1. AsGaAlP3 (space group P3m1, #156): GFN1-xTB (tight binding) average volume per atom 22.8 Å³/atom
2. HgGeSe2, sheet: HSE06 hybrid DFT (remark: doubtful: the step to a band edge, which was taken from another method's bands, may not hold here) EA 5.34 eV
3. PtNiAl2 (space group P4/mmm, #123): optB88-vdW (remark: without LO-TO splitting) highest-frequency Γ mode without LO–TO splitting 370 cm⁻¹
4. Al2PAs (space group P-4m2): PET-MAD-S 1.6 (machine-learned potential) G_VRH 43.64 GPa, Young's modulus E in the Hill approximation 109.2 GPa, single-crystal elastic constant C11 139.8 GPa, single-crystal elastic constant C12 26.08 GPa, single-crystal elastic constant C13 53.89 GPa, single-crystal elastic constant C33 111.9 GPa
5. Zn2SSe (space group R-3m, #166): DFT (PBE) density of electronic states g(E) within roughly 0.2 eV on either side of the Fermi level 0.221 states/eV per atom, mean carrier speed at the Fermi energy 3.793 10⁵ m/s
6. h-ScN: DFT (PBEsol) (remark: doubtful) ε_∞ (isotropic average) 8.307, orientationally averaged refractive index in the long-wavelength limit 2.882 [observed: ScN (Fm-3m): electronic permittivity 8.3 (film, spectroscopic ellipsometry), refractive index 2.46]
7. spinel CdCr2S4 (space group Fd-3m, #227), spins ferromagnetic: PBEsol+U max. atomic spin moment m_s 3.217 μ_B [observed: CdCr2S4 (normal cubic spinel, Fd-3m): ordered moment 3 μB (single crystal, for Cr, 2 K, SQUID magnetometry)]
8. VSeS (space group P-6m2, #187): PBE+D3(BJ) enthalpy of formation -0.84 eV atom⁻¹
9. In3PAs2 (space group C222): MACE-MPA-0 (machine-learned potential) G_VRH 23.30 GPa, Young's modulus E in the Hill approximation 61.69 GPa, highest zone-center phonon frequency of the computed cell 301.4 cm⁻¹, energy relative to the ordered C2221 structure 2.857 meV per atom, polycrystalline Poisson's ratio ν (Hill average) 0.324, Vickers hardness (empirical model) 3.518 GPa
10. PdPtI4 (space group Pc, #7): DFT (PBEsol) polycrystalline shear wave velocity 1.180 km/s, θ_D from elastic constants 122.9 K
11. SrPdO2 (space group P4/mmm, #123), on the lattice of BaPdO2: DFT (PBEsol) single-crystal elastic constant C33 91.79 GPa, single-crystal elastic constant C44 20.71 GPa, polycrystalline Poisson's ratio ν (Hill average) 0.279, longitudinal sound velocity v_l (polycrystalline) 4.570 km/s, polycrystalline shear wave velocity 2.530 km/s, θ_D from elastic constants 335.2 K
12. Ca2TiMnO6 (space group P4/mmm, #123): DFT-LDA (remark: not the ground state; doubtful) density of electronic states g(E) within roughly 0.2 eV on either side of the Fermi level 0.099 states/eV per atom, spin polarization ratio near the Fermi energy 80.12 %
13. Cu3Au-type NbIr3: DFT (PBE) enthalpy of formation -0.63 eV atom⁻¹
14. Cu4PdNiSn2 (space group Pmm2, #25), -3% biaxial strain in the (001) plane, other dimensions held: r2SCAN meta-GGA density of electronic states g(E) within roughly 0.2 eV on either side of the Fermi level 0.340 states/eV per atom, strain energy per atom 29.55 meV per atom, average in-plane stress (σ_xx + σ_yy)/2 (tensile > 0) -11.97 GPa
15. GaGeSbTe4 (space group I-4m2, #119): DFT (PBEsol) average volume per atom 28.5 Å³/atom
16. KGaSSe, sheet: DFT (PBE) mean nearest-neighbour (NN) spacing 2.787 Å, thickness between the outermost atoms 7.024 Å, lattice constant a 3.628 Å, avg. NN distance at the K site (4 neighbors) 3.259 Å